First-principles data

rosiaite-type CaSb2O6, -1.5% biaxial strain in the (0001) plane by rev-vdW-DF2 → volume 13.3 Å^3/atom [experiment: unstrained CaSb2O6 (P-31m): volume 13.27 Å³/atom (294 K, diffraction)]
rhombohedral Mo2Ti3 (#166), -1% biaxial strain in the (0001) plane by r2SCAN → volume 16.0 Å^3/atom